According to r2SCAN+D3(BJ), C₄H₁₂F₂CuN₂₀ in No. 104 has a density of 2.106 g/cm3, a mean nearest-neighbour distance of 1.206 Å, an a-axis length of 9.222 Å, a lattice parameter c of 8.194 Å and a d_avg (F site to first-shell neighbours) of 2.261 Å.
At the PET-MAD-S 1.6 (machine-learned potential) level, ordered SrZn₁.₅Cd₂.₅ in No. 115 shows a volume per atom of 24.1 Å³ per atom.
At the v2-sregTM level, 3R-MoS₂ (applied [1-100]–[0001] shear of +4.5%) shows a hole effective mass m_h* harmonically averaged over directions of 0.789 m0. Experimentally, unstrained MoS2 (2H, P63/mmc) has a hole mass of 0.8 m_e (in the basal plane, 20 K, ARPES).
According to PBEsol, Ag₃BiSe₄ in No. 121 has a density of states N(E) averaged over approximately E_F ± 0.2 eV of 0.569 states/eV per atom.
At the r2SCAN level, YInS₂ in No. 166 shows a Θ_D (elastic) of 274.7 K.
At the r2SCAN+rVV10 level, rutile SnO₂ (+1.6% strain along [110], no Poisson relaxation) shows an energy difference ΔE with respect to the unstrained lattice of 3.953 meV/atom and a uniaxial stress (+ tensile, − compressive) of 6.451 GPa.
According to MACE-MPA-0 (machine-learned potential), SrPt₄Sb₆ in No. 15 has a compression modulus of 84 GPa.
At the r2SCAN level, rorisite (CaFCl) in No. 129 ((001)-plane biaxial strain: -2.4%) shows a computed energy gap of 6.22 eV.